DFT results

crystal & space group & case & theory & remark & result & lab value \\
\hline
AuGdAs & #62 & - & PBE+U & - & largest on-site spin moment 6.950 μB & - \\
rhombohedral FeBiO$_{3}$ & - & +3% uniaxial strain along [0001], other dimensions held & rSCAN & not the ground state & largest on-site spin moment 4.116 μB; energy relative to the unstrained structure 4.288 meV/atom; longitudinal stress in uniaxial tension (+) or compression (−) 3.843 GPa & FeBiO3 (R3c): ordered moment 3.9 μB (for Fe, give or take 0.2, including the spin that spreads onto neighbouring oxygen, at 5 K, by inelastic neutron scattering, on a single crystal) \\
V$_{3}$AuO$_{8}$ & #11 & - & PBE+U & - & largest on-site spin moment 0.000 μB & - \\
MnBi2Se4 & - & sheet & DFT-r2SCAN & - & largest on-site spin moment 4.332 μB & - \\
M'-TaDyO$_{4}$ & - & - & revTPSS & - & largest on-site spin moment 4.679 μB & - \\
schafarzikite-type NiSb$_{2}$O$_{4}$ & - & - & PBE+U & - & largest on-site spin moment 1.790 μB & - \\
AlMn & #221 & - & DFT-r2SCAN & not the ground state & largest on-site spin moment 3.155 μB & AlMn (τ, P4/mmm): ordered moment 1.94 μB (for Mn) \\
Mo2ReS6 & P3m1 & at 2 GPa & r2SCAN+rVV10 & doubtful & largest on-site spin moment 0.756 μB & - \\
Zn$_{3}$B$_{2}$VO$_{8}$ & #26 & - & PBE+U & - & largest on-site spin moment 1.070 μB & - \\
Ti$_{2}$MnCdO$_{6}$ & #148 & R-3 order with 0% unlike pairs & DFT-PBE & not the ground state & largest on-site spin moment 3.978 μB; energy per atom referenced to the R3 atomic arrangement 0.133 meV/atom & - \\
PdIrFe$_{2}$ & #123 & +1.6% biaxial strain in the (001) plane & RPBE & - & largest on-site spin moment 2.915 μB & - \\
spinel MnO$_{2}$ & - & spins alternating (001) planes & DFT-PBEsol & - & largest on-site spin moment 2.647 μB; energy relative to the FM-initialized state -14.21 meV per Mn atom & MnO2 (rutile, P42/mnm): ordered moment 2.34 μB (for Mn, neutron scattering) \\
Bi$_{2}$MnTe$_{4}$ & - & 2D slab & vdW-DF & - & largest on-site spin moment 4.427 μB & - \\
CrAgSeTe & #160 & -1.5% biaxial strain in the (0001) plane & DFT (LDA) & - & largest on-site spin moment 2.764 μB; average in-plane stress (tensile positive) -1.411 GPa & - \\
Sc2FeBiO6 & R3 & - & DFT-PBE & - & largest on-site spin moment 3.776 μB; hole conductivity effective mass (directional harmonic mean) 2.715 m_e & - \\
W$_{4}$EuSi$_{2}$ & #58 & - & PBE+U & - & largest on-site spin moment 6.660 μB & - \\
Cr$_{2}$CuO$_{4}$ & #227 & - & DFT-PBE & - & largest on-site spin moment 2.585 μB & Cr2CuO4 (Fddd): ordered moment 2.61 μB (for Cr, 2 K, neutron powder diffraction) \\
Sn$_{2}$MnO$_{5}$ & #63 & - & PBE+U & - & largest on-site spin moment 4.610 μB & - \\
double perovskite MoNiSr$_{2}$O$_{6}$ & #87 & - & PBE0 & not the ground state & largest on-site spin moment 1.728 μB & ordered moment 1.92 μB (for Ni, 2 K, neutron powder diffraction) \\
MnCl$_{2}$ & #12 & - & DFT (LDA) & - & largest on-site spin moment 4.419 μB & - \\
CrMn$_{2}$Ca$_{3}$O$_{8}$ & #4 & - & PBE+U & - & largest on-site spin moment 3.880 μB & - \\
AlFe$_{2}$Mn & #139 & - & rVV10 & - & largest on-site spin moment 2.072 μB & - \\
Co$_{7}$Rb$_{4}$Ge$_{2}$ & #166 & - & DFT-PBE & - & largest on-site spin moment 1.830 μB & - \\
V$_{2}$Nb$_{4}$As$_{5}$ & #72 & - & DFT-PBE & - & largest on-site spin moment 0.000 μB & - \\